- Zr3Te2S (R32), +0.8% (0001) biaxial strain: DFT (PBE) volume per atom 22 Å3/atom
- V3Zn (Pmm2): SevenNet-l3i5 (machine-learned potential) (remark: doubtful: it relaxed to a cell whose proportions differ from the given one's by over 8%) volume per atom 14 Å3/atom
- InGa2As2Sb (Imm2): PET-OMat-S (machine-learned potential) volume per atom 28 Å3/atom
- 57R-carborundum: non-SCC DFTB (tight binding) volume per atom 11 Å3/atom [measured: SiC (P3m1): volume = 10.35 Å³/atom (diffraction)]
- ordered Hf0.25Ti0.75O2 (C2/m), +2% (100) biaxial strain: DFT (PBEsol) volume per atom 11 Å3/atom
- Hg6SeS2Te3 (P31m): Stillinger-Weber (force field) volume per atom 30 Å3/atom
- epsilon-FeSi (P213), +0.5% biaxial strain in the (111) plane: DFT (PBE) volume per atom 11 Å3/atom
- TaWS4 (P-6m2): PBE+D3(BJ) volume per atom 18 Å3/atom